Computed values

formula & symmetry & system & observed & method & volume [Å³/atom] \\
\hline
simple cubic tin & - & - & Sn (I41/amd): volume 27.05 Å³/atom (diffraction) & vdW-DF-cx & 29 \\
orthorhombic CuAl3 & Cmmm, no. 65 & - & - & MACE-MPA-0 (machine-learned potential) & 15 \\
trigonal Ga6Al2TeSe7 & P3m1, no. 156 & at 2 GPa & - & PBE+D3(BJ) & 24 \\
rhombohedral Cs4PbCl6 & R-3c, no. 167 & -0.8% biaxial strain in the (11-20) plane & - & DFT-PBE & 40 \\